Crystal & Space group & System & Method & Volume [Å³ per atom] & expt. \\
\hline
In$_{4}$Si & Cmcm, No. 63 & - & r²SCAN & 25.4 & - \\
Lu$_{3}$InC & Pm$\bar{3}$m, No. 221 & - & r²SCAN & 21.5 & - \\
MnAl3 & Pm-3m & - & r²SCAN & 14.8 & - \\
NiHf2GeTe5 & R3m & - & r2SCAN+rVV10 & 25.7 & - \\
Cd$_{4}$Fe$_{6}$Te$_{13}$ & I$\bar{4}$3m, No. 217 & - & r²SCAN & 36.2 & - \\
SrInGaO$_{4}$ & P2/c, No. 13 & - & r²SCAN & 14.2 & - \\
anticotunnite lithium oxide & - & - & r²SCAN & 7.6 & Li2O (Fm-3m): volume = 8.22 Å³/atom (diffraction) \\
Cs$_{3}$MgInSn$_{3}$ & Pm, No. 6 & - & r²SCAN & 46.7 & - \\
TiO$_{2}$(N$_{2}$O$_{4}$) & P$\bar{1}$, No. 2 & - & r2SCAN+U+rVV10 & 12.4 & - \\
ZnInHfN3 & R3m & - & r²SCAN & 12.3 & - \\
BiAlRuTe$_{5}$ & C2/m, No. 12 & - & r2SCAN+rVV10 & 29.6 & - \\
NdScTe3 & Cmcm & no spin & r2SCAN+rVV10 & 30.3 & - \\
dimolybdenum carbide & P$\bar{3}$1m, No. 162 & - & r²SCAN & 12.4 & - \\
Al$_{2}$C & R$\bar{3}$m, No. 166 & - & r²SCAN & 13.2 & - \\
RuVO4 & I41md & - & r2SCAN+U & 10.2 & - \\
Mn2WO7 & P21 & - & r2SCAN+U+rVV10 & 10.1 & - \\
LaBiFe$_{2}$O$_{6}$ & R3, No. 146 & - & HSE & 12.2 & - \\
LaScSb & I4/mmm, No. 139 & - & r2SCAN+rVV10 & 28.6 & - \\
AuSiTe & Pbcn & no spin & r2SCAN+rVV10 & 24.8 & - \\
Cu$_{2}$Pd$_{3}$Te$_{4}$ & Fd$\bar{3}$m, No. 227 & - & r2SCAN+rVV10 & 20.8 & - \\
NbTc$_{2}$Sb & Fm$\bar{3}$m, No. 225 & - & r²SCAN & 16.2 & - \\
SrLaTiMoO6 & Pmmm & - & r²SCAN & 12.5 & - \\
Ni$_{2}$Au$_{2}$Se$_{5}$ & R$\bar{3}$m, No. 166 & - & r2SCAN+rVV10 & 19.5 & - \\
Ag$_{2}$ScCl$_{7}$ & P$\bar{1}$, No. 2 & - & r2SCAN+rVV10 & 24.3 & - \\
CaMg$_{7}$Si$_{4}$ & P$\bar{4}$3m, No. 215 & - & r²SCAN & 22.4 & - \\
Ge$_{3}$O$_{5}$ & P2$_{1}$/c, No. 14 & - & r²SCAN & 11.0 & - \\
Be(PF$_{6}$)F & R$\bar{3}$, No. 148 & - & r2SCAN+rVV10 & 12.9 & - \\
Sr$_{3}$Fe$_{2}$B$_{4}$C$_{4}$AsP & Pcca, No. 54 & - & r²SCAN & 14.0 & - \\
CdFe$_{2}$Te$_{4}$ & I$\bar{4}$2m, No. 121 & - & r²SCAN & 31.2 & - \\
Cr2VO5 & P-1 & - & r2SCAN+U & 10.0 & - \\
Mg5VO6 & C2/m & - & r²SCAN & 9.4 & - \\
YNiCoO$_{4}$ & P2$_{1}$/m, No. 11 & - & r2SCAN+U & 10.9 & - \\